First-principles data

Crystal  Symmetry  System  Theory  Remark  Result  measured
La3PbN2  #139  in the unit cell of La3SnN2  mBEEF  -  DOS near E_F (about ±0.2 eV) 0.534 states/eV per atom  -
VCrMnGe  F-43m  -  PBEsol+DMFT  -  calculated VBM–CBM gap 0.00 eV  -
Sc5SiSe4S  #12  -  DFT-r2SCAN  -  unit cell dimension a 12.09 Å; b 5.449 Å; unit-cell edge length c 7.607 Å; crystallographic density D_x 4.190 g/cm^3; average nearest-neighbor distance ⟨d_NN⟩ 2.656 Å; angle between the a and c axes of the conventional cell 108.2 °  -
KNaBeGeI6  #146  -  DFT-r2SCAN  -  cell volume per atom 41.5 Å^3/atom  -
In3AlP2Sb2  #156  +1% (10-10) biaxial strain  DFT-PBEsol  -  cell volume per atom 28.7 Å^3/atom  -
Cu2AuAl  #123  in the unit cell of Pd2AuAl  DFT-HSE06  -  DOS near E_F (about ±0.2 eV) 0.235 states/eV per atom; average v_F 11.78 10⁵ m/s  -
GaAlAs2  #160  -  DFT-r2SCAN  -  average electron effective mass 0.09 m_e  -
Pd7Pb  #225  -  DFT-HSE06  -  cell volume per atom 15.8 Å^3/atom  -
CuInTe2  R3m  -  PET-MAD-S 1.6 (machine-learned potential)  -  Debye temperature from elastic constants 186.3 K  CuInTe2 (chalcopyrite, I-42d): Debye temperature = 195 K
Y3FeInS7  P63  -  DFT-r2SCAN  without LO-TO splitting  top zone-centre optical mode 384 cm^-1  -
Ni4Cu3Ag2  #44  -  PET-OMat-S (machine-learned potential)  -  cell volume per atom 12.6 Å^3/atom  -
Mn3Pt5  P2/m  +0.5% biaxial strain in the (001) plane  HISS  -  net magnetization 0.00 μB/atom  -
Sr4Ga2C  #141  -  DFT-r2SCAN  -  cell volume per atom 30.3 Å^3/atom  -
Tl2PdF3Br  Amm2  +6.75% shear strain between [001] and [100]  vdW-DF-cx  -  energy relative to the unstrained structure 2.889 meV/atom; shear stress 0.617 GPa  -
SrCaS4  #125  -  GW (G₀W₀@r2SCAN)  -  calculated min. direct gap 3.094 eV; median optical transition energy 7.899 eV  -
HgCd2S2Se  #156  -  DFT (LDA)  -  cell volume per atom 25.1 Å^3/atom  -
Xe (xenon)  #194  ε_biax = -3.6% in the (0001) plane, all other strains zero  HSE06+D3  -  calculated VBM–CBM gap 7.36 eV  unstrained Xe (Fm-3m): band gap = 9.3 eV (6 K, Wannier fit to the exciton series in reflectivity)
Fe7Al  I4/mmm  -  MEAM (force field)  -  polycrystalline shear modulus in the Voigt-Reuss-Hill approximation 81.41 GPa; Hill Young's modulus E_H 208.8 GPa; elastic modulus C11 284.6 GPa; elastic modulus C12 63.69 GPa; elastic modulus C13 129.1 GPa; elastic modulus C33 225.9 GPa  -
Ba2Cu2AsSbF2  #99  -2.4% (001) biaxial strain  DFT-r2SCAN  -  ε_⊥ (normal to the (001) plane) 3.411 %  -
Li2CdSn  #216  -  DFT (LDA)  -  formation energy per atom -0.39 eV/atom  -
Mo2Sb3  #167  -  DFT-HSE06  -  cell volume per atom 22.3 Å^3/atom  -
CaYAu2Sn2  #164  -  DFT-PBEsol  -  calculated VBM–CBM gap 0.00 eV  -
C15 ScAl2  -  in the unit cell of UAl2  MACE-MPA-0 (machine-learned potential)  without LO-TO splitting  top zone-centre optical mode 373 cm^-1  -
C4HClN2S2  P21/c  at 1 GPa  HSE06+D3(BJ)  -  cell volume per atom 15.0 Å^3/atom  C4HClN2S2 (P21/c) at ambient pressure: volume = 16.40 Å³/atom (100 K, diffraction)